| formula | space group | case | theory | remark | result | measured |
|---|---|---|---|---|---|---|
| cubic GaSb | - | (001) in-plane biaxial strain of -2.4% | DFT-LDA | without LO-TO splitting | highest optical phonon frequency at Γ 241 1/cm | GaSb (F-43m): highest zone-centre phonon 226 cm⁻¹ (by Raman scattering, on a bulk sample) |
| YZn2SbO6 | R3 | - | DFT (PBEsol) | - | V/N 11.9 Å3/atom | - |
| BaMoSbO6 | No. 163 | - | DFT-LDA | - | electronic DOS in a window of about ±0.4 eV centered on the Fermi energy 0.269 states/eV per atom | - |
| CeCuCd | No. 189 | - | MACE-MPA-0 (machine-learned potential) | doubtful: it relaxed to a cell whose proportions differ from the given one's by over 8% | V/N 22.3 Å3/atom | - |